First-principles data

Formula  Symmetry  System  measured  Theory  Remark  Result
rhombohedral Sr3CrAlO6  R-3c  -  -  r2SCAN  -  largest local spin magnetic moment μ_spin 2.820 Bohr magnetons
orthorhombic SrMn3Fe4O12  Immm  -  -  PBE+U  -  largest local spin magnetic moment μ_spin 4.210 Bohr magnetons
trigonal Ag6Ti2MnF18  P-3m1  -  -  r2SCAN  -  largest local spin magnetic moment μ_spin 2.870 Bohr magnetons
β-titanium tribromide  P63/mcm  +3.6% biaxial strain in the (0001) plane, other dimensions held  -  LDA  -  largest local spin magnetic moment μ_spin 0.169 Bohr magnetons; ΔE vs. the undeformed cell 9.879 meV per atom; mean in-plane stress σ∥ (positive = tensile) 1.530 GPa
rhombohedral Cs4Mn3HgF12  R-3m  -  -  PBE+U  -  largest local spin magnetic moment μ_spin 4.650 Bohr magnetons
monoclinic FeNiSi2O6  C2/c  -  -  PBE+U  -  largest local spin magnetic moment μ_spin 3.750 Bohr magnetons
LiSrTiH6  F-43m  -  -  HSE06  -  largest local spin magnetic moment μ_spin 0.813 Bohr magnetons
CsCl-type CuZr  -  -  -  PBEsol  doubtful  largest local spin magnetic moment μ_spin 0.108 Bohr magnetons
tetragonal CoF2 (cobalt fluoride)  P42/mnm  +1.6% biaxial strain in the (001) plane  unstrained CoF2 (P42/mnm): ordered moment = 2.57 μB (for Co, at a low temperature)  PBEsol  -  largest local spin magnetic moment μ_spin 2.543 Bohr magnetons; ΔE vs. the undeformed cell 2.598 meV per atom; mean in-plane stress σ∥ (positive = tensile) 2.233 GPa
CuCl2  -  sheet, +2% biaxial strain in its plane  -  r2SCAN  -  largest local spin magnetic moment μ_spin 0.557 Bohr magnetons
WRe3Se5Te3  P3m1  -  -  HSE06  -  largest local spin magnetic moment μ_spin 0.889 Bohr magnetons
orthorhombic HfVO4  Cmmm  -  -  r2SCAN  -  largest local spin magnetic moment μ_spin 1.031 Bohr magnetons
rhombohedral MnO (manganese(II) oxide)  R-3m  -3% biaxial strain in the (0001) plane  unstrained MnO (NaCl type, rhombohedrally distorted, R-3m): ordered moment = 4.7 μB (for Mn)  TPSS  -  largest local spin magnetic moment μ_spin 4.304 Bohr magnetons
monoclinic TaTi2VO8  Cm  -  -  r2SCAN  -  largest local spin magnetic moment μ_spin 1.762 Bohr magnetons
orthorhombic CsBiV2O7  Pmc21  -  -  PBE+U  -  largest local spin magnetic moment μ_spin 0.000 Bohr magnetons
rhombohedral MnZrO3  R-3  -  -  PBEsol  -  largest local spin magnetic moment μ_spin 4.378 Bohr magnetons
TiMnO4  Pmn21  -  -  HSE06  not the ground state  largest local spin magnetic moment μ_spin 2.654 Bohr magnetons
Mn6BP  C2  -  -  PBE  -  largest local spin magnetic moment μ_spin 1.840 Bohr magnetons
hexagonal Na3Li5CrO6  P63cm  -  -  PBE+U  -  largest local spin magnetic moment μ_spin 1.990 Bohr magnetons
tetragonal EuFe2PAs  I4mm  -  -  WC  -  largest local spin magnetic moment μ_spin 6.613 Bohr magnetons
orthorhombic LuTiNi11  Imm2  -  -  PBE  -  largest local spin magnetic moment μ_spin 0.200 Bohr magnetons
HfMn6Sn6  P6/mmm  -  ordered moment = 2.18 μB (powder, for Mn, 2 K, neutron diffraction)  r2SCAN  -  largest local spin magnetic moment μ_spin 2.637 Bohr magnetons
FeCo2Ni  P4/mmm  -1% uniaxial strain along [100]  -  LDA  -  largest local spin magnetic moment μ_spin 2.393 Bohr magnetons; ΔE vs. the undeformed cell 0.521 meV per atom; tension-positive uniaxial stress -1.729 GPa
ordered CrICl0.5Br1.5  -  2D form  -  PBE  -  largest local spin magnetic moment μ_spin 2.794 Bohr magnetons
calcite-type manganese carbonate  -  -1.5% biaxial strain in the (10-10) plane  unstrained MnCO3 (calcite, R-3c): ordered moment = 5 μB (for Mn)  PBEsol+U  -  largest local spin magnetic moment μ_spin 4.644 Bohr magnetons
monoclinic CoInMnO4  C2/c  -  -  PBE+U  -  largest local spin magnetic moment μ_spin 3.900 Bohr magnetons
CsZnMnF6  Imma  -  -  r2SCAN  -  largest local spin magnetic moment μ_spin 3.740 Bohr magnetons
orthorhombic WVS4  Cmmm  -  -  HSE06  -  largest local spin magnetic moment μ_spin 1.449 Bohr magnetons
monoclinic Na2CeYSe4  C2/m  -  -  PBEsol  -  largest local spin magnetic moment μ_spin 0.917 Bohr magnetons
monoclinic BiMn5Co2O12  C2/m  -  -  r2SCAN  -  largest local spin magnetic moment μ_spin 3.860 Bohr magnetons
orthorhombic CdMnZnS3  Imm2  -  -  PBE+U  -  largest local spin magnetic moment μ_spin 4.470 Bohr magnetons
cubic Gd3Sc8Ru4  Fm-3m  -  -  PBE+U  -  largest local spin magnetic moment μ_spin 6.990 Bohr magnetons